DFT results

At the GW (G0W0 from LDA) level, HfS2 (P42/nmc, No. 137) shows a calculated E_g^dir of 1.507 eV.
According to GGA-PBE, alpha-Si3N4 ((0001) plane strained biaxially by +1.5%) has a calculated E_g^dir of 4.423 eV. Experimentally, unstrained Si3N4 (P31c) has an optical gap of 5.6 eV (powder, diffuse reflectance edge).
At the PBE0@PBE level, HgZnS2 (P3m1, No. 156) (pressure: 2 GPa) shows a calculated E_g^dir of 1.964 eV.
At the r²SCAN+rVV10 level, chalcopyrite LiInSe2 (I-42d, No. 122) shows a calculated E_g^dir of 2.116 eV. Experiment gives LiInSe2 (Pna21) a band gap of 2.86 eV.
At the GW (G0W0 from PBE) level, Cs3BrI2 (I4/mmm, No. 139) ((001) plane strained biaxially by -2.25%) shows a calculated E_g^dir of 6.166 eV.
At the GW (G0W0 from PBE) level, cubic SbRb3 (Fm-3m) shows a calculated E_g^dir of 1.260 eV. In experiments on it, the band gap is 1.0 eV (cubic, Li3Bi type, p-type).
According to PBE+D3(BJ), HfSSe (R3m) has a calculated E_g^dir of 0.331 eV.
At the r²SCANh level, SnSiO4 (Cmmm, No. 65) shows a calculated E_g^dir of 3.415 eV.
At the GW (G0W0 from PBEsol) level, AlBN2 (P3m1, No. 156) ((0001) plane strained biaxially by -1.5%) shows a calculated E_g^dir of 6.736 eV.
At the r2SCAN meta-GGA level, AlGa5P6 (Cm, No. 8) shows a calculated E_g^dir of 2.155 eV.
At the GFN1-xTB (tight binding) level, SiGe (P3m1, No. 156) shows a calculated E_g^dir of 0.936 eV.
At the GW (G0W0 from PBEsol) level, InGaO3 (R32, No. 155) shows a calculated E_g^dir of 2.824 eV. When InGaO3 (β-Ga2O3 type, C2/m) is measured, the band gap is 3.3 eV (approximate).